Computed values

1. Co2FeO4 (P4122): r²SCAN+U E_f -1.44 eV/atom
2. triclinic MnO8S2 (No. 2): r²SCAN+U+rVV10 E_f -1.47 eV/atom
3. orthorhombic Ba7S5Se (No. 63): r²SCAN+rVV10 E_f -2.20 eV/atom
4. tetragonal O5S2Sm2Ti2 (No. 139): r²SCAN0 E_f -3.27 eV/atom
5. tetragonal BiCa5Si2 (No. 140): DFT-r2SCAN E_f -0.76 eV/atom
6. orthorhombic Bi2Ca5Si2 (No. 64): r²SCAN+rVV10 E_f -0.76 eV/atom
7. Sm2ReC2 (Pnma): DFT-r2SCAN E_f -0.47 eV/atom
8. rhombohedral Cl18LuNb6 (No. 148): r²SCAN+rVV10 E_f -1.79 eV/atom
9. CuAu-I-type MnPt: PBE0 E_f -0.88 eV/atom
10. gamma-TiAl (P4/mmm): r²SCAN0 E_f -0.56 eV/atom; vs expt.: formation enthalpy = -72.7 kJ/mol
11. triclinic AgBr6CsCu2 (No. 2): r²SCAN+rVV10 E_f -0.70 eV/atom
12. ZnV0.5Rh1.5O4 (No. 227), substitutionally disordered alloy: r²SCAN+U E_f -1.51 eV/atom
13. cubic BSb: revTPSS E_f 0.37 eV/atom
14. rhombohedral AmO6Ra2Ta (No. 148): DFT-r2SCAN E_f -3.20 eV/atom
15. ZrCl3 (P63/mcm): DFT-r2SCAN E_f -2.06 eV/atom; vs expt.: ZrCl3 (phase not stated): formation enthalpy = -1.851 eV/atom (298 K)
16. 3R-CuFeO2: r²SCAN0 E_f -1.52 eV/atom; vs expt.: formation enthalpy = -122.5 kcal/mol (298 K)